DFT results

AM05 gives NiCuAl in Amm2 an average volume per atom of 13.7 A^3/atom. GGA-PBEsol gives Zn4SnS3Se2 in Imm2 an average volume per atom of 18.2 A^3/atom. GGA-PBEsol predicts that Ge3Sn3C2 in R3m has an average volume per atom of 19.7 A^3/atom. r2SCAN+D3(BJ) gives PoSe2 in C2/m an average volume per atom of 29.5 A^3/atom. GGA-PBEsol predicts that Ti2Rh in I4/mmm (under uniaxial strain of -2% in the [001] direction) has an average volume per atom of 14.7 A^3/atom. GGA-PBEsol gives CaAuP in Amm2 an average volume per atom of 20.5 A^3/atom. Experimentally, CaAuP (P63/mmc) has a volume of 20.47 Å³/atom (diffraction). r²SCAN gives CuIrS2 in P2_1/m an average volume per atom of 18.3 A^3/atom. r2SCAN+D3(BJ)-ATM gives TaV2 Laves phase in Fd-3m ((111) plane strained biaxially by -1.6%) an average volume per atom of 14.6 A^3/atom. When unstrained TaV2 (Fd-3m) is measured, the volume is 15.29 Å³/atom (diffraction).